Computed values

W5SiB2 [I4/mcm] was studied in DFT-r2SCAN, where its volume equals 12.6 Å^3/atom.
tetragonal Sr2MgCu3As4 [P-4m2] was studied in DFT-r2SCAN, where its volume equals 19.7 Å^3/atom.
Within DFT-r2SCAN, trigonal AgGa8Al6 [P-3] is found to have a volume of 18.1 Å^3/atom.
Within DFT-r2SCAN, SrIrB [Cmce] is found to have a volume of 19.7 Å^3/atom.
LiBeGaCl4 [P21/m] was studied in r2SCAN+rVV10, where its volume equals 21.4 Å^3/atom.
TaPd12Cu6 [R-3] was studied in DFT-r2SCAN, where its volume equals 14.0 Å^3/atom.
tetragonal CaPdPtGe2 [P4/nmm] was studied in DFT-r2SCAN, where its volume equals 18.8 Å^3/atom.
monoclinic Hf2Pd4Cu3 [C2/m] was studied in DFT-r2SCAN, where its volume equals 14.9 Å^3/atom.
Within DFT-r2SCAN, tetragonal Cu2IrGa [P4/mmm] is found to have a volume of 12.8 Å^3/atom.
Within DFT-r2SCAN, Sc3TiTa3N8 [R-3m] is found to have a volume of 11.2 Å^3/atom.
tetragonal MnNi9Ga2 [P4/mmm] was studied in DFT-r2SCAN, where its volume equals 11.1 Å^3/atom.
orthorhombic Li2PaO3 [Cmmm] was studied in DFT-r2SCAN, where its volume equals 13.0 Å^3/atom.
Within DFT-r2SCAN, tetragonal Mg3Pd12Pt [P4/mmm] is found to have a volume of 15.1 Å^3/atom.
triclinic C14H18N12O8Zn [P-1] was studied in r2SCAN+rVV10, where its volume equals 9.6 Å^3/atom.
Experiment gives C14H14N4O4 (P-1) a volume of 9.93 Å³/atom (298 K, diffraction). triclinic C14H14N4O4 [P-1] was studied in r2SCAN+rVV10, where its volume equals 9.0 Å^3/atom.
Within r2SCAN+rVV10, orthorhombic Ba4PHS2 [Imma] is found to have a volume of 32.4 Å^3/atom.